Calculated properties

Formula  Symmetry  System  Method  Remark  Result  lab value
Mg<sub>4</sub>SnSiO<sub>8</sub>  P3m1, No. 156  in the unit cell of Mg<sub>4</sub>GeSiO<sub>8</sub>  PBE  -  electron band mass 0.44 m0  -
GaNbCGe  P3m1  at 1.5 GPa  PBEsol  -  cell volume per atom 15.9 Å^3/atom  -
cubic lead(II) fluoride  -  -  r2SCAN  without LO-TO splitting  highest-frequency Γ mode without LO–TO splitting 250 cm^-1  highest zone-centre phonon 257 cm⁻¹ (300 K, Raman scattering)
Ti<sub>4</sub>IrPd<sub>3</sub>  P4/mmm, No. 123  -  PBE  doubtful: it includes the strain energy of another functional's geometry  enthalpy of formation -0.55 eV/atom  -
ScInN<sub>2</sub>  C2/m, No. 12  +1.6% strain along the [001] axis, no transverse cell relaxation  PBE  doubtful: the differences between the cells may be largely numerical noise or rounding  harmonic average of the effective mass of holes over crystal directions 0.545 m0  -
Ru<sub>3</sub>Nb<sub>3</sub>CN<sub>5</sub>  P4mm, No. 99  -  PBEsol  -  DOS within ~0.4 eV of E<sub>F</sub> 0.521 states/eV per atom; maximum spin magnetic moment on a single atom 0.104 μ_B  -
TlGaPAs  R3m  -  PBEsol  without LO-TO splitting  highest-frequency Γ mode without LO–TO splitting 331 cm^-1  -
HfZrSiGe  Pm, No. 6  ε<sub>biax</sub> = -1% in the (001) plane  LAK  -  computed VBM–CBM gap 0.00 eV  -
LiBi<sub>8</sub>InTe<sub>14</sub>  P2/m, No. 10  -4.5% strain along the [010] axis, no transverse cell relaxation  PBE+D3(BJ)  -  mean nearest-neighbor separation 3.011 angstrom; shortest Bi–neighbor distance in the first coordination shell 3.006 angstrom; first-shell Bi bond distance (max.) 3.265 angstrom  -
PtNi3Ge2Si2  P4mm  -3% biaxial strain in the (001) plane, other dimensions held  PBE  -  DOS within ~0.2 eV of E<sub>F</sub> 0.312 states/eV per atom; strain energy per atom 27.33 meV per atom; half-trace of the in-plane stress tensor (compression negative) -11.60 GPa  -
cubic scandium nitride  -  -  LDA  -  K<sub>0</sub> 231 GPa  bulk modulus 221 GPa (powder, synchrotron XRD in a diamond anvil cell to 53.9 GPa)
SnMoS<sub>4</sub>  P-6m2, No. 187  -  r²SCAN+rVV10  -  cell volume per atom 20.2 Å^3/atom  -